DFT results

KSbO3 (R-3) / r²SCAN / volume 15.4 Å³/atom; vs experiment: volume 15.11 Å³/atom (diffraction)
CrAlBeSe4 (#74) / r²SCAN / volume 19.4 Å³/atom
HoS2 (#129) / r²SCAN / volume 19.4 Å³/atom
VTiPb2O6 (#25) / r2SCAN+U / volume 13.5 Å³/atom
AuCoO2 (#166) / GGA-PBEsol / volume 10.8 Å³/atom
InCaO (#123) / r²SCAN / volume 18.8 Å³/atom
PdFeP (#129) / r²SCAN / volume 13.2 Å³/atom
MgO2 (#205) / r²SCAN / volume 9.4 Å³/atom
CoGeTe4 (#164) / r2SCAN+D4 / volume 25.3 Å³/atom
BiTlO2 (#57) / r²SCAN / volume 21.6 Å³/atom
GaAlGeSiAs2 (P63mc) / r2SCAN+rVV10 / volume 22.1 Å³/atom
Ag2Ga2TeS3 (C2) / HSE06 / volume 23.8 Å³/atom